With RPBE, we obtain for SrFeCO2 in No. 123 a theoretical bandgap of 0.0 eV.
Calculations on 8H-ZnS (biaxial ε_∥ = +2.4%, (0001) plane) with DFT (PBEsol) yield a theoretical bandgap of 1.9 eV. When unstrained ZnS (8H, P63mc) is measured, the band gap is 3.83 eV.
With DFT-LDA, we obtain for Si3C in No. 156 (biaxial ε_∥ = +2.4%, (0001) plane) a theoretical bandgap of 0.0 eV.
Calculations on rocksalt ZnO in No. 225 (+1% (001) biaxial strain, out-of-plane dimension fixed) with GW (G0W0@PBE) yield a theoretical bandgap of 2.0 eV. In the lab, unstrained ZnO (P63mc) shows a band gap of 3.4 eV.